{"compound": "potassium sulphide (K₂S)", "space_group": "Fm3̄m", "method": "DFT (r2SCAN)", "a-axis lattice constant [Å]": 7.415, "observed": "a = 7.39 Å (fluorite, X-ray diffraction)"}
{"compound": "sodium peroxide (Na₂O₂)", "space_group": "P6̄2m", "method": "PBE+D3", "a-axis lattice constant [Å]": 6.179, "cell length c [Å]": 4.432, "observed": "a = 6.22, c = 4.47 Å (hexagonal)"}
{"compound": "Bi₂I₄O₁₃", "space_group": "P2₁2₁2₁", "method": "MS2", "a-axis lattice constant [Å]": 5.741, "b-axis length [Å]": 12.337, "cell length c [Å]": 16.895, "observed": "a = 5.683, b = 12.394, c = 16.849 Å (163 K, diffraction, on the paper's own axes)"}
{"compound": "chalcopyrite copper gallium disulfide", "method": "RPBE", "remark": "without LO-TO splitting", "maximum zone-center phonon frequency (no LO-TO splitting) [cm-1]": 326, "observed": "highest zone-centre phonon 372 cm⁻¹ (chalcopyrite, Raman spectroscopy)"}
{"compound": "Li2SO4·H2O", "space_group": "P21", "method": "r²SCAN0", "static k value": 5.1, "observed": "static permittivity 5.6 (298 K, component 11)"}
{"compound": "β-NaFeO2-type lithium gallium sulfide", "method": "r²SCAN+D4", "mean atomic volume [Å³/atom]": 19.8, "observed": "volume 20.01 Å³/atom (diffraction)"}
{"compound": "spinel zinc manganite", "method": "hybrid DFT (HSE06)", "a-axis lattice constant [Å]": 5.701, "cell length c [Å]": 9.312, "observed": "a = 5.722, c = 9.236 Å (hausmannite type, tetragonal, body-centred tetragonal cell)"}
{"compound": "MgTe₂O₅", "space_group": "Pbcn", "method": "r²SCAN0", "a-axis lattice constant [Å]": 7.246, "b-axis length [Å]": 10.640, "cell length c [Å]": 5.941, "observed": "a = 7.239, b = 10.658, c = 5.988 Å (295 K, diffraction, on the paper's own axes)"}
{"compound": "C15 YFe₂", "method": "rev-vdW-DF2", "mean atomic volume [Å³/atom]": 15.5}
{"compound": "CoBr2", "space_group": "P-3m1", "method": "DFT (r2SCAN)", "remark": "in its own antiferromagnetic order", "total magnetic moment per atom [μB per atom]": 0.00}
{"compound": "L21 Mn₂VGa", "method": "r²SCAN+rVV10", "mean atomic volume [Å³/atom]": 13.7, "observed": "volume 14.15 Å³/atom (diffraction)"}
{"compound": "hausmannite (trimanganese tetraoxide)", "method": "optB88-vdW", "mean atomic volume [Å³/atom]": 11.1, "observed": "volume 11.16 Å³/atom (diffraction)"}